{"formula": "CoBrCl", "case": "two-dimensional structure, under an in-plane biaxial strain of +1.5%", "xc": "PBEsol", "⟨d_NN⟩ [angstrom]": 2.445, "thickness d from the bottommost to the topmost atom [angstrom]": 2.941, "shortest center-to-vertex distance in the Cl coordination polyhedron [angstrom]": 2.395, "longest Cl bond length in the first coordination shell [angstrom]": 2.415}
{"formula": "Sr2ZrTiO6", "sg": "Amm2", "xc": "rigid-ion Morse (force field)", "remark": "doubtful", "bulk elastic modulus [GPa]": 175}
{"formula": "GeSiP2O", "sg": "Cc", "xc": "SevenNet-l3i5 (machine-learned potential)", "Hill shear modulus [GPa]": 21.60, "isotropic Young's modulus in the Voigt–Reuss–Hill (VRH) scheme [GPa]": 50.74, "Poisson's ratio (Voigt–Reuss–Hill average)": 0.175, "longitudinal acoustic velocity (polycrystalline average) [km s⁻¹]": 4.106, "polycrystalline transverse sound velocity [km s⁻¹]": 2.578, "Θ_D (elastic) [K]": 320.9}
{"formula": "V2TaNbO8", "sg": "#12", "case": "+1.5% [100] uniaxial strain", "xc": "PBE", "atomic volume [Å3/atom]": 11.3}
{"formula": "SnGeSb2Te5", "sg": "#8", "case": "(010) biaxial strain, ε = +2%", "xc": "LDA", "computed band gap [eV]": 0.00}
{"formula": "HfZr2TiO8", "sg": "#111", "case": "-1.5% [001] uniaxial strain", "xc": "SevenNet-l3i5 (machine-learned potential)", "atomic volume [Å3/atom]": 11.1}
{"formula": "SrMnO3 (strontium manganite)", "sg": "#20", "case": "(001) biaxial strain, ε = +3%", "xc": "SevenNet-l3i5+D3(BJ) (machine-learned potential)", "remark": "not the ground state", "atomic volume [Å3/atom]": 12.6, "experiment": "unstrained SrMnO3 (P63/mmc): volume 11.64 Å³/atom (diffraction)"}
{"formula": "GaAl7N8", "sg": "Pmm2", "case": "+0.5% uniaxial strain along [001]", "xc": "PBEsol", "longest Ga bond length in the first coordination shell [angstrom]": 1.947, "mean strain normal to the load axis [%]": -0.176}
{"formula": "delafossite cuprous aluminate", "sg": "#166", "case": "(0001) biaxial strain, ε = -0.8%", "xc": "PET-OMat-S (machine-learned potential)", "E(ε) − E(0) [meV/atom]": 1.358, "avg. in-plane stress (+ = tension) [GPa]": -2.732}
{"formula": "SnGeO2", "case": "two-dimensional structure", "xc": "HSE06", "computed band gap [eV]": 3.80}
{"formula": "CsCeO2", "sg": "#123", "case": "-1% [001] uniaxial strain", "xc": "r2SCAN", "magnetization M [μB per atom]": 0.23}
{"formula": "Ce2YLuO6", "sg": "#6", "xc": "PBE", "mass density [g cm⁻³]": 7.302, "⟨d_NN⟩ [angstrom]": 2.282, "lattice parameter a [angstrom]": 6.002, "cell length b [angstrom]": 3.759, "c-axis lattice parameter [angstrom]": 6.452, "conventional unit cell angle β [degrees]": 90.49}